DFT results

r2SCANh run on AgBiP₂Se₆ (R-3, no. 148) finished: a-axis length = 6.702 Å, unit-cell parameter c = 41.914 Å [measured: a = 6.652, c = 39.615 Å (single crystal, 298 K, single-crystal X-ray diffraction)]
PBE0 run on fcc HPd finished: a-axis length = 4.093 Å [measured: a = 4.09 Å]